Simulation summary

We ran BEEF-vdW on the (101) surface of Fe2Pt2Ni3 (I4/mmm) (7.8 Å film) and found that its near-Fermi-level density of states (DOS, window half-width ≈ 0.2 eV) is 1.298 states/eV per atom, its near-EF spin polarization is -67.10 % and its maximum spin magnetic moment on a single atom is 2.916 Bohr magnetons.
Experiment gives undoped ZnSnO3 (R-3) an optical gap of 3.7 eV (at an unstated temperature, by optical absorption). We ran r²SCAN0 on Ag(Sn) in ilmenite zinc metastannate (substituted fraction x = 1/8) (remark: doubtful) and found that its calculated largest energy gap near the Fermi level is 1.379 eV.
When Bi(Se) in Cu₂GaAlSe₄ (I-42m) (substituted fraction x = 1/16) is calculated with vdW-DF3-opt1, the calculated energy separation between the highest filled and lowest empty states is 0.000 eV.
When SnGe₆Si (P3m1) is calculated with r2SCAN, the calculated energy separation between the highest filled and lowest empty states is 0.000 eV.